First-principles data

At the r2SCAN+rVV10 level, Pt2Se3Te (P3m1) (-1% uniaxial strain along [1-100]) shows a density of electronic states g(E) within roughly 0.2 eV on either side of the Fermi level of 0.255 states/eV per atom. According to DFT-PBEsol, Ta6O (C2/m) (-2.4% biaxial strain in the (001) plane) has a lowest optical phonon frequency at Γ (imaginary shown as negative) of 87.55 cm⁻¹. At the DFT-r2SCAN level, tetragonal NiPtCo2Cu2 (P4/mmm) shows a lowest optical phonon frequency at Γ (imaginary shown as negative) of 78.61 cm⁻¹. At the DFT-r2SCAN level, orthorhombic ordered AlSb0.25P0.75 (Amm2) shows a mass density of 2.971 g cm⁻³, an average distance from each atom to its closest neighbor of 2.408 Å, a length of lattice vector a of 3.990 Å, a b-axis length of 7.997 Å, a lattice parameter c of 11.30 Å and an average nearest-neighbor distance at the 4-coordinate Sb site of 2.573 Å. At the DFT-r2SCAN level, hexagonal Ti3Ta4 (P6/mmm) shows a mean atomic volume of 17.7 Å³/atom. At the PBE0 level, tetragonal ordered In0.5Al0.5As0.25Sb0.75 (P-4m2) shows a theoretical lowest direct bandgap of 1.508 eV. According to PET-OMat-S+D3(BJ) (machine-learned potential), rhombohedral titanium dibromide (R3m) (on the lattice of TiCl2) (remark: without LO-TO splitting) has a top zone-centre optical mode of 358 cm⁻¹. According to DFT-PBEsol, orthorhombic SrBaSi (Pnma) has a bulk modulus K of 30 GPa. According to DFT-PBEsol, HfZr2Co3Ni3Ga3 (Imm2) has a total magnetic moment per atom of 0.06 μB/atom. At the MACE-MPA-0 (machine-learned potential) level, orthorhombic Pt2Rh2V3Ti (Fmmm) shows a ΔH_f of -0.56 eV per atom. According to DFT-r2SCAN, tetragonal AlCu2BS4 (I-4) (+1.6% biaxial strain in the (001) plane) (remark: without LO-TO splitting) has a top zone-centre optical mode of 595 cm⁻¹. According to DFT-HSE06, orthorhombic ordered YSc0.5Ga0.5N2 (Pmmm) (remark: without LO-TO splitting) has a top zone-centre optical mode of 656 cm⁻¹. According to DFT-HSE06, tetragonal Hg4BeSe5 (I-4) (+2% biaxial strain in the (001) plane) has a mean atomic volume of 26.7 Å³/atom. According to PBEsol+DMFT, MoB3 (R-3m) has a largest lasting magnetic moment of any d shell in the paramagnetic regime of 0.024 μB, a largest instantaneous d-electron local moment of 1.713 μB and a quasiparticle mass enhancement 1/Z of 1.044. At the DFT-HSE06 level, orthorhombic Y4AsBiSb2 (Cmmm) (-1.2% biaxial strain in the (001) plane) shows a mean atomic volume of 28.3 Å³/atom. According to DFT-PBEsol, LaGa2Ge2 (I4/mmm) has a ΔH_f of -0.45 eV per atom. At the DFT-r2SCAN level, orthorhombic TlAgSe (Pnma) shows a mass density of 8.742 g cm⁻³, an average distance from each atom to its closest neighbor of 2.863 Å, a length of lattice vector a of 8.427 Å, a b-axis length of 4.669 Å, a lattice parameter c of 7.555 Å and an average nearest-neighbor distance at the 4-coordinate Se site of 2.778 Å. Experimentally, it has a density of 8.93 g/cm³ (TiNiSi type, X-ray diffraction) and a = 7.476, b = 4.638, c = 8.69 Å (diffraction, on the paper's own axes). According to DFT-r2SCAN, monoclinic Ti2ZrO6 (Cm) (at 5 GPa) has a mean atomic volume of 11.3 Å³/atom. According to PBEsol+SOC, tetragonal ordered MgSe0.2Te0.8 (I-4m2) (-2% biaxial strain in the (001) plane) has an elastic strain energy of 2.818 meV per atom and a direction-averaged in-plane stress σ_ip (positive for tension) of -0.726 GPa. According to DFT-r2SCAN, tetragonal CoTaGe (P4/nmm) has a lowest optical phonon frequency at Γ (imaginary shown as negative) of 91.98 cm⁻¹. According to DFT-PBEsol, trigonal SnIn2Rh2 (P-3m1) (+3% biaxial strain in the (0001) plane, other dimensions held) (remark: without LO-TO splitting) has a top zone-centre optical mode of 186 cm⁻¹. According to DFT-PBEsol, trigonal YLaLiC3O9F (P3m1) has a static relative permittivity of 16.3. At the PBEsol+SOC level, hexagonal CuPdEu2P2 (P-6m2) shows a total magnetic moment per atom of 2.24 μB/atom. At the DD-r2SCANH level, cubic Ca3PBr3 (Pm-3m) (on the lattice of Ca3AsBr3) shows a theoretical band gap of 3.25 eV. According to rVV10, orthorhombic carbon disulfide (Cmce) (at 6 GPa) has a mean atomic volume of 18.7 Å³/atom. According to MS1, rhombohedral NaGeSb (R3m) has a ΔH_f of -0.20 eV per atom. According to r2SCAN+D3(BJ), monoclinic ordered AlSI0.5Br0.5 (Cm) (+1.2% shear strain between [010] and [100]) (remark: without LO-TO splitting) has a top zone-centre optical mode of 493 cm⁻¹. At the DFT-r2SCAN level, monoclinic In6Cd2ZnY3 (C2/m) shows a density of electronic states g(E) within roughly 0.4 eV on either side of the Fermi level of 0.340 states/eV per atom, a highest zone-center phonon frequency of the computed cell of 181.7 cm⁻¹ and an enthalpy of mixing ΔH_mix from the P4/mmm end members YZnIn2 and YCdIn2 of 3.230 meV per atom. According to PET-MAD-S 1.6 (machine-learned potential), tetragonal SnSSe (I41md) (+1.5% uniaxial strain along [110]) has a mean atomic volume of 25.4 Å³/atom. According to DFT-r2SCAN, fcc Ir (Fm-3m) has a theoretical band gap of 0.00 eV. Measurements on Ir (Fm-3m) find a band gap of 0 eV (fcc, a metal, no gap). At the DFT-HSE06 level, tetragonal ZnBeTe2 (P-4m2) (remark: doubtful: it includes the strain energy of another functional's geometry) shows a ΔH_f of -0.53 eV per atom. At the PET-OMat-S (machine-learned potential) level, tetragonal CdZn2BeTe4 (P-42m) shows a VRH shear modulus G of 21.39 GPa, a polycrystalline Young's modulus (Hill) of 55.22 GPa, a c11 of 63.67 GPa, a c12 of 34.73 GPa, a c13 of 34.38 GPa and a c33 of 61.71 GPa.